[HSE06+D3(BJ)] niobium disulfide (NbS2) (R3m, no. 160), free-standing 2D crystal, layer number N = 1 (remark: doubtful: it includes the strain energy of another functional's geometry): formation energy per atom = -1.04 eV atom⁻¹
[MACE-MPA-0 (machine-learned potential)] La2Pt6Ga (C2/m, no. 12): formation energy per atom = -0.97 eV atom⁻¹
[BEEF-vdW] Rb4Hg2O (C2/m, no. 12) (remark: doubtful: it includes the strain energy of another functional's geometry): formation energy per atom = -0.50 eV atom⁻¹
[PBEsol] TiPt5Au3 (Imm2, no. 44): formation energy per atom = -0.32 eV atom⁻¹
[PET-OMAD-S (machine-learned potential)] SrCaRhGa (R3m): formation energy per atom = -0.49 eV atom⁻¹
[vdW-DF] η-AuSn4 (Ccce, no. 68): formation energy per atom = 0.02 eV atom⁻¹; vs measured: AuSn4 (Aea2): formation enthalpy -39.5 kJ/mol, or -0.08188 eV/atom (solution calorimetry)
[LAK] Hf2W2C3Si (P6_3/mmc, no. 194) (remark: doubtful: it includes the strain energy of another functional's geometry): formation energy per atom = -0.26 eV atom⁻¹
[optB86b-vdW] ScHfP2 (I4_1/amd, no. 141) (remark: doubtful: it includes the strain energy of another functional's geometry): formation energy per atom = -1.47 eV atom⁻¹
[PBEsol] Y2Ni2Te (P-6m2, no. 187): formation energy per atom = -0.80 eV atom⁻¹
[PBEsol] Pt3Te8 (R-3, no. 148): formation energy per atom = -0.28 eV atom⁻¹
[rVV10] LaAt3 (Cmcm, no. 63): formation energy per atom = -1.51 eV atom⁻¹
[PBEsol] SrMg5O6 (C2/m, no. 12): formation energy per atom = -2.68 eV atom⁻¹
[RPA@r2SCAN] In2AlGaO6 (Cm, no. 8): formation energy per atom = -2.22 eV atom⁻¹
[PBEsol] Mg2ZnCdTeSe3 (Cm, no. 8): formation energy per atom = -0.79 eV atom⁻¹
[PET-OMat-S (machine-learned potential)] WFe5Al4 (P4/mmm): formation energy per atom = -0.27 eV atom⁻¹
[PBEsol] CaCuAl (Pnma, no. 62): formation energy per atom = -0.27 eV atom⁻¹